{"compound": "BaPbSn₂O₆", "space_group": "Amm2", "system": "+3% biaxial strain parallel to (001), zero out-of-plane strain", "method": "GGA-PBE", "mean distance to the nearest neighbour [Å]": 2.219, "shortest distance from Ba to its first shell of neighbours [Å]": 2.919, "longest distance from Ba to its first shell of neighbours [Å]": 3.121}
{"compound": "TaVO₅", "space_group": "Pnma", "system": "ε_biax = -3.6% in the (001) plane", "method": "HSE", "computed band gap [eV]": 3.50}
{"compound": "CdZn2SeTe2", "space_group": "Cm", "method": "GGA-PBEsol", "bulk modulus [GPa]": 51}
{"compound": "Bi3SbTe6", "space_group": "Pm", "method": "SevenNet-0+D3(BJ) (machine-learned potential)", "volume [Å³ per atom]": 33.0}
{"compound": "Mn2AgAl", "space_group": "P4/mmm", "system": "spins ferromagnetic", "method": "r²SCAN", "net moment [μB per atom]": 1.62}
{"compound": "HgZnSTe", "space_group": "Pmm2", "system": "+0.8% biaxial strain in the (001) plane", "method": "GGA-PBE", "lattice constant a [Å]": 4.264, "lattice constant b [Å]": 4.367, "lattice constant c [Å]": 6.047, "density [g/cm³]": 6.277, "mean distance to the nearest neighbour [Å]": 2.546, "shortest distance from Te to its first shell of neighbours [Å]": 2.658}
{"compound": "ScTaV₄", "space_group": "F-43m", "method": "rSCAN", "density of states within about 0.2 eV of the Fermi level [states/eV per atom]": 2.279}
{"compound": "InNaO", "space_group": "P4/mmm", "system": "ε_biax = +0.75% in the (001) plane", "method": "revTPSS", "density of states within about 0.2 eV of the Fermi level [states/eV per atom]": 0.222, "mean Fermi velocity [10⁵ m/s]": 5.351}
{"compound": "orthorhombic dicalcium silicide", "system": "shear strain of +1.8% between the [100] and [010] directions", "method": "GGA-PBEsol", "lowest optical phonon at the zone centre (negative if imaginary) [cm⁻¹]": 94.05}
{"compound": "Ga₃B₃N₄P₂", "space_group": "P3m1", "system": "using the Al₃B₃N₄P₂ cell parameters", "method": "vdW-DF-cx", "density of states within about 0.4 eV of the Fermi level [states/eV per atom]": 0.237}
{"compound": "3C-SiC", "space_group": "F-43m", "method": "GGA-PBEsol", "bulk modulus [GPa]": 221, "observed": "bulk modulus = 210 GPa (cubic, polycrystal, 293 K)"}
{"compound": "VWO₅", "space_group": "Pmn2₁", "method": "LAK", "net moment [μB per atom]": 0.14}
{"compound": "rock-salt scandium nitride", "system": "ε_biax = -1% in the (001) plane", "method": "SevenNet-l3i5 (machine-learned potential)", "volume [Å³ per atom]": 11.3, "observed": "unstrained ScN (Fm-3m): volume = 10.94 Å³/atom (diffraction)"}
{"compound": "InGaAl₂O₆", "space_group": "R3", "method": "MACE-MPA-0 (machine-learned potential)", "bulk modulus [GPa]": 195}
{"compound": "Ag₂AuCl₃", "space_group": "P-3m1", "method": "DFT-LDA", "remark": "doubtful: it includes the strain energy of another functional's geometry", "energy of formation [eV per atom]": -0.29}
{"compound": "IrNi₇Si₈", "space_group": "Cm", "system": "ε_biax = +3% in the (001) plane", "method": "PET-OMat-S (machine-learned potential)", "volume [Å³ per atom]": 12.8}
{"compound": "ZrS2", "system": "sheet", "method": "MACE-MPA-0 (machine-learned potential)", "mean in-plane Young's modulus of the sheet [N/m]": 71.06}
{"compound": "wurtzite ZnTe", "space_group": "P63mc", "system": "+0.5% biaxial strain in the (0001) plane", "method": "HSE06@PBE", "computed smallest direct gap [eV]": 1.903, "observed": "ZnTe (P63mc): band gap = 2.3 eV (nanostructure, micro-photoluminescence of single nanowires at room temperature)"}
{"compound": "Ni₆AlSn₂", "space_group": "P-62m", "method": "MACE-MPA-0 (machine-learned potential)", "elastic constant C44 [GPa]": 51.36}
{"compound": "Y₃Sc₄InN₈", "space_group": "Pm", "system": "under 3 GPa", "method": "GGA-PBE", "longest distance from Sc to its first shell of neighbours [Å]": 2.423, "change in volume [%]": -1.673}
{"compound": "RuFeZn₂", "space_group": "P4/mmm", "system": "under 6 GPa", "method": "MACE-MPA-0 (machine-learned potential)", "volume [Å³ per atom]": 12.9}
{"compound": "rock-salt cesium bromide", "method": "GGA-PBEsol", "volume [Å³ per atom]": 46.7}
{"compound": "Fe₅Co₄Ni", "space_group": "R-3m", "system": "ε_biax = +2.25% in the (0001) plane", "method": "GGA-PBEsol", "remark": "doubtful", "energy relative to the unstrained cell [meV/atom]": 14.61}
{"compound": "VWC", "space_group": "P3m1", "method": "GGA-PBE", "energy of formation [eV per atom]": -0.33}